Calculated properties

Calculations on K₂AsGeH (P2₁/m) with r2SCAN+rVV10 yield a hole mass (harmonic mean over directions) of 0.456 m_e.

In the lab, unstrained InGaZnO4 (amorphous) shows an electron mass of 0.34 m_e. With PBEsol, we obtain for InGaZnO₄ (R3m) (biaxially strained by -3% in the (112̄0) plane) a mean electron effective mass of 0.20 electron masses.

Calculations on ordered In₀.₅Ga₀.₅S (P3m1) with HSE06+D3 yield a calculated smallest direct gap of 2.074 eV, an elastic constant C11 of 84.04 GPa, an elastic constant C12 of 16.09 GPa, an elastic constant C13 of -11.51 GPa, an elastic constant C33 of 2.44 GPa and an elastic constant C44 of 5.74 GPa.

Calculations on Al4BAs4Sb (R3m) with PBEsol yield a formation energy of -0.10 eV per atom.

With AM05, we obtain for TaPt7 (I4/mmm) (remark: doubtful) a density of states within about 0.2 eV of the Fermi level of 0.801 states/eV per atom.

With SevenNet-0 (machine-learned potential), we obtain for Pd₂Ni₁₂CuAg (Cmmm) a formation energy of 0.08 eV per atom.

Calculations on AgCu (P2₁/m) (+0.75% uniaxial strain parallel to [001]) with PBEsol yield a density of states within about 0.2 eV of the Fermi level of 0.307 states/eV per atom, an energy relative to the unstrained cell of 0.184 meV/atom and a uniaxial stress, positive in tension of 0.778 GPa.

With r2SCAN, we obtain for TaRhPdZn (I4̄m2) a density of states within about 0.2 eV of the Fermi level of 0.363 states/eV per atom and a mean Fermi velocity of 2.451 10⁵ m/s.

With LDA, we obtain for InAl4N2As3 (I-4m2) a density of states within about 0.2 eV of the Fermi level of 0.125 states/eV per atom, a shear modulus (Hill average) of 36.68 GPa, a Young's modulus (Hill average) of 97.80 GPa, an elastic constant C11 of 144.4 GPa, an elastic constant C12 of 84.44 GPa and an elastic constant C13 of 81.37 GPa.

With r2SCAN-L, we obtain for Mg2ZnAl (P1) (remark: doubtful: it includes the strain energy of another functional's geometry) a formation energy of -0.04 eV per atom.

Experiment gives Zr5Te4 (I4/m) a volume of 24.74 Å³/atom (293 K, diffraction). With r2SCAN, we obtain for Zr₅Te₄ (I4/m) a volume of 25.4 Å³ per atom.

Calculations on Na₂H₁₁PO₈ (Pmn2₁) (-1.5% uniaxial strain parallel to [100]) with PET-OMat-S+D3(BJ) (machine-learned potential) yield a lowest optical phonon at the zone centre (negative if imaginary) of 59.05 cm⁻¹.

As measured, BeTe (F-43m) has a density of 5.09 g/cm³. Calculations on B8 BeTe with r2SCAN yield a lattice constant a of 3.855 Å, a lattice constant c of 6.036 Å, a density of 5.841 g/cm³ and a mean distance to the nearest neighbour of 2.689 Å.

Calculations on La3Ru2Al3 (C2/m) with HSE06 yield a density of states within about 0.2 eV of the Fermi level of 0.451 states/eV per atom.

With PBEsol, we obtain for LiLuNiSn (F-43m) a calculated band gap of 0.42 eV.

With vdW-DF3-opt1, we obtain for R-Nb₂O₅ (-1.2% uniaxial strain parallel to [001]) a hole mass (harmonic mean over directions) of 1.916 m_e, an energy relative to the unstrained cell of 1.640 meV/atom and a uniaxial stress, positive in tension of -3.042 GPa.

Calculations on ordered PbCuCrTe₀.₅S₂.₅ (Pm) with SCAN+rVV10 yield a largest spin moment on one atom of 3.056 μB.

With HSE06, we obtain for AgFeIr₂ (Fm3̄m) a net magnetic moment of 1.39 μB per atom.

With PBEsol, we obtain for Cu₂HgSnTe₄ (C2) an energy relative to the I-42m order of 3.120 meV/atom.

With rSCAN, we obtain for Sr₂MgRhO₆ (R3̄) (remark: doubtful: it includes the strain energy of another functional's geometry) a formation energy of -2.21 eV per atom.

Calculations on ordered Mg₀.₅Cd₀.₂₅Zn₀.₂₅S (Cm) (external pressure of 3 GPa) with PBEsol yield a volume of 21.2 Å³ per atom.

With RPA@r2SCAN, we obtain for PtSe₂ (P6₃/mmc) a formation energy of 0.06 eV per atom.

Calculations on Nb₄AlGeC₂ (P6̄m2) with PET-OMat-S (machine-learned potential) yield a shear modulus (Hill average) of 107.1 GPa, a Young's modulus (Hill average) of 268.1 GPa, an elastic constant C11 of 300.0 GPa, an elastic constant C12 of 94.52 GPa, an elastic constant C13 of 134.6 GPa and an elastic constant C33 of 295.1 GPa.

Calculations on CrCoPd₆ (P4/mmm) with PET-OMat-S (machine-learned potential) (remark: not the ground state) yield a lowest optical phonon at the zone centre (negative if imaginary) of 54.79 cm⁻¹.